DFT results

## orthorhombic V3C in Cmcm, (010) slab, film 12.6 angstroms in thickness
optB88-vdW results
work function Φ: 3.9 eV

## NiZnGeO4 in Cmcm
DFT (PBEsol) results
remark: not the ground state
arithmetic mean of the Voigt and Reuss shear moduli: 55.26 GPa
aggregate Young's modulus Y (VRH): 148.4 GPa
maximum spin magnetic moment on a single atom: 1.590 Bohr magnetons
ν_H: 0.343

## orthorhombic Hf2ZrRhAu2Al3 in Amm2, neutral antisite hafnium on the aluminum sublattice (Hf_Al) (site 2 of 2), relative to the pure elements, supercell of 36 atoms
rev-vdW-DF2 results
remark: doubtful: it includes the strain energy of another functional's geometry
ΔE_f: 1.2 eV

## tetragonal LaY3AgAu in I4/mmm
DFT (PBEsol) results
formation energy from the elements: -0.4 eV per atom

## tetragonal MgAl2Se4 in I-42m
DFT (PBEsol) results
m_e*: 0.18 mₑ

## trigonal Ti2Mo2S7Te in P3m1, indium dopant on a titanium site (In_Ti) (3-fold site), 1/8 substitution
DFT (r2SCAN) results
remark: doubtful: it includes the strain energy of another functional's geometry
substitution energy: 3.1 eV

## rhombohedral CoPdSi4 in R-3m, (11-20) slab, film 7.7 angstroms in thickness
optB88-vdW results
DOS near E_F (about ±0.2 eV): 0.431 states/eV per atom

## tetragonal LaAg2Si2 in I4/mmm, (100) slab, film 8.5 angstroms in thickness
hybrid DFT (HSE06) results
DOS near E_F (about ±0.2 eV): 0.387 states/eV per atom

## tetragonal NbRu3Si2 in P4/mmm
HSE12s results
remark: doubtful
DOS near E_F (about ±0.4 eV): 0.383 states/eV per atom

## orthorhombic red lead in Pbam, copper dopant on a lead site (Cu_Pb) (site 2 of 2), 1/12 substitution
r2SCAN+rVV10 results
substitution energy: 1.8 eV

## cubic Ta3In in Pm-3n, magnesium dopant on an indium site (Mg_In), 1/8 substitution
DFT (r2SCAN) results
substitution energy: 1.0 eV

## antifluorite K2ReBr6 in Fm-3m
DFT (r2SCAN) results
remark: not the ground state
ν_H: 0.283
longitudinal acoustic velocity (polycrystalline average): 2.459 km s⁻¹
polycrystalline shear wave velocity: 1.352 km s⁻¹
θ_D from elastic constants: 142.0 K

## D03 Mg3Pr
DFT (PBEsol) results
volume per atom: 25 Å3/atom
lab value: volume 25.48 Å³/atom (diffraction)

## Cr3Si-type Mo3Al, lead dopant on a molybdenum site (Pb_Mo), 1/24 substitution
DFT (r2SCAN) results
DOS near E_F (about ±0.4 eV): 0.512 states/eV per atom

## Pd2AuZn6 in P-62m, (10-10) surface, 19.1 Å film
DFT (r2SCAN) results
DOS near E_F (about ±0.2 eV): 0.327 states/eV per atom

## hexagonal V4SnC2Se in P-6m2
DFT (PBEsol) results
incompressibility: 176 GPa